Calculated properties

[DFT-r2SCAN] BaCu2S2 [I4/mmm]: cell length a = 3.887 Å, cell parameter along the c axis = 12.64 Å, theoretical density = 5.714 g/cm^3, average nearest-neighbor distance = 2.565 Å [experiment: a = 3.91 Å]
[DFT-PBEsol] O3-sodium cobalt oxide [R-3m], at a pressure of 5 GPa: cell length a = 2.867 Å, cell parameter along the c axis = 15.16 Å, theoretical density = 5.260 g/cm^3, average nearest-neighbor distance = 2.005 Å, shortest center-to-vertex distance in the Co coordination polyhedron = 1.913 Å, longest Co–neighbour distance in the first coordination sphere = 1.913 Å [experiment: NaCoO2 (rhombohedral layered, R-3m) at ambient pressure: a = 2.888, c = 15.599 Å (300 K, hexagonal setting, powder XRD)]
[DFT-PBEsol] cubic Laves phase HfW2: cell length a = 7.543 Å, theoretical density = 16.91 g/cm^3, average nearest-neighbor distance = 2.820 Å [experiment: a = 7.556 Å (MgCu2 type), density = 17.03 g/cm³ (Cu2Mg type)]
[DFT-PBEsol] rhombohedral Al4C3 [R-3m]: cell length a = 3.338 Å, cell parameter along the c axis = 24.99 Å, theoretical density = 2.974 g/cm^3, average nearest-neighbor distance = 1.967 Å, shortest center-to-vertex distance in the Al coordination polyhedron = 1.921 Å, longest Al–neighbour distance in the first coordination sphere = 2.169 Å [experiment: a = 3.33, c = 24.89 Å (X-ray diffraction), density = 2.99 g/cm³ (hexagonal)]
[DFT-PBEsol] cubic boron arsenide [F-43m], -2.4% equibiaxial strain in (111): cell length a = 4.708 Å, theoretical density = 5.458 g/cm^3, average nearest-neighbor distance = 2.031 Å, shortest center-to-vertex distance in the B coordination polyhedron = 2.031 Å, longest B–neighbour distance in the first coordination sphere = 2.063 Å, out-of-plane strain ε⊥ for the (111) orientation = 0.624 % [experiment: unstrained BAs (F-43m): density = 5.22 g/cm³; unstrained BAs (cubic, F-43m): a = 4.777 Å (298 K)]
[DFT-PBEsol] ε-hafnium dihydride, +1.6% equibiaxial strain in (001): cell length a = 3.522 Å, cell parameter along the c axis = 4.142 Å, theoretical density = 11.67 g/cm^3, average nearest-neighbor distance = 2.043 Å, shortest center-to-vertex distance in the H coordination polyhedron = 2.043 Å, longest H–neighbour distance in the first coordination sphere = 2.071 Å [experiment: unstrained HfH2 (tetragonal, I4/mmm): a = 4.882 Å (298 K, face-centred tetragonal cell), density = 11.4 g/cm³ (298 K)]
[DFT-PBEsol] B2 CdAg: cell length a = 3.312 Å, theoretical density = 10.07 g/cm^3, average nearest-neighbor distance = 2.868 Å, average nearest-neighbor distance around Cd (CN = 8) = 2.868 Å [experiment: a = 3.325 Å (B2 (CsCl type))]
[DFT-PBEsol] TiSiC2 [P-4m2], -0.8% biaxial strain in the (110) plane: cell length a = 3.182 Å, cell parameter along the c axis = 4.570 Å, theoretical density = 3.588 g/cm^3, average nearest-neighbor distance = 1.933 Å, shortest center-to-vertex distance in the C coordination polyhedron = 1.906 Å, longest C–neighbour distance in the first coordination sphere = 2.014 Å